[r²SCAN+rVV10] Pt₃Se₂ [P2₁/m]: mean atomic volume = 18.8 Å3/atom
[r²SCAN+U] Ga₃O₆V [Cm]: mean atomic volume = 10.7 Å3/atom
[r²SCAN] BHfO₅Rh [Pna2₁]: mean atomic volume = 9.7 Å3/atom
[optB86b-vdW] rhombohedral Bi2Te3 [R-3m]: mean atomic volume = 34.7 Å3/atom [measured: volume = 33.95 Å³/atom (diffraction)]
[r²SCAN+U] CaNiO₄Sc [Pc]: mean atomic volume = 10.8 Å3/atom
[r²SCAN] Hf3O4 [P21/m]: mean atomic volume = 13.0 Å3/atom
[r²SCAN] GeTa₂ [I4/mmm]: mean atomic volume = 17.0 Å3/atom
[r²SCAN] NiTi2NbN5 [C2/m]: mean atomic volume = 9.7 Å3/atom
[r²SCAN] Cu₂O₅Sn [C2/c]: mean atomic volume = 10.3 Å3/atom
[r²SCAN] CeO₄V [C2/m]: mean atomic volume = 13.5 Å3/atom [measured: CeO4V (I41/amd): volume = 14.62 Å³/atom (diffraction)]
[r²SCAN+rVV10] Sb2SiTe5 [I4/mmm]: mean atomic volume = 29.4 Å3/atom
[r²SCAN] GaMnPd [P6₃/mmc]: mean atomic volume = 14.9 Å3/atom